[HSE06@PBE] trigonal ZnHgSSe (P3m1): calculated band gap = 1.19 eV
[PBE+D3(BJ)] PtClBr, freestanding sheet, two layers, parallel, Br over Br: calculated band gap = 0.00 eV
[HSE06] SnS2, freestanding sheet, two layers, parallel, S over a deeper S: calculated band gap = 2.35 eV
[LDA+SOC] WSSe, freestanding sheet, two layers, parallel, Se over S: calculated band gap = 0.78 eV
[PBE+D3(BJ)] wurtzite AlSb (P6_3mc): calculated band gap = 1.02 eV; vs observed: AlSb (phase not stated): band gap = 1.6 eV (indirect, approximate absorption edge, optical absorption)
[HSE06] BiSbSe2Te, freestanding sheet, two layers, parallel, Se over Te: calculated band gap = 1.09 eV
[PBE] orthorhombic Al2Pt2SrBa (Pmm2), 2 + 2 superlattice: calculated band gap = 0.00 eV
[r2SCAN+rVV10] Y2Au2SnGe (P3m1), 1 + 1 superlattice: calculated band gap = 0.00 eV
[PBEsol] tetragonal ordered MgTe0.5Se0.5 (P4/mmm), 3 + 3 superlattice: calculated band gap = 0.76 eV
[r2SCAN] 1T-TiSe2: calculated band gap = 0.00 eV; vs observed: band gap = 0.08 eV (1T, normal state (1x1x1), 300 K, ARPES)
[revPBE+SOC] tetragonal La2Y2SbBi3 (P4/mmm), 1 + 1 superlattice: calculated band gap = 0.00 eV
[PBE+D3] monoclinic GaAlIn2N4 (Cm), 1 + 1 superlattice: calculated band gap = 0.81 eV
[HSE06] MgCd2ZnTe4 (Cm): calculated band gap = 1.82 eV
[revPBE] monoclinic Nb2VTaC2N2 (Pm), 1 + 1 superlattice: calculated band gap = 0.00 eV
[r2SCAN] orthorhombic Zn2CdMgS3Te (Pmm2), 1 + 1 superlattice: calculated band gap = 1.08 eV
[HSE06@PBE] tetragonal BiNaTe2 (I4_1/amd): calculated band gap = 0.79 eV
[PBE+D3(BJ)] PbAl2GeI2, freestanding sheet, two layers, parallel, I over Pb: calculated band gap = 0.00 eV
[PBE] HfCrCN (P3m1) (remark: not the ground state): calculated band gap = 0.00 eV
[optB88-vdW] monoclinic MoNbSe4 (Cm): calculated band gap = 0.00 eV
[LDA] PtO2, freestanding sheet, two layers, turned 180°, O over O: calculated band gap = 1.52 eV
[PBE] Ti2SeS (Pmc21), 1 + 1 superlattice: calculated band gap = 0.00 eV
[LDA] ZrS2, freestanding sheet, two layers, turned 180°, S over a deeper S: calculated band gap = 0.87 eV
[GW (G0W0 from PBEsol)] hexagonal PbSiC2 (P6_3mc): calculated band gap = 0.73 eV
[HSE06@PBE] tetragonal TaN (I4_1md): calculated band gap = 1.03 eV; vs observed: TaN (ε, hexagonal B35): band gap = 0 eV (a metal, no gap)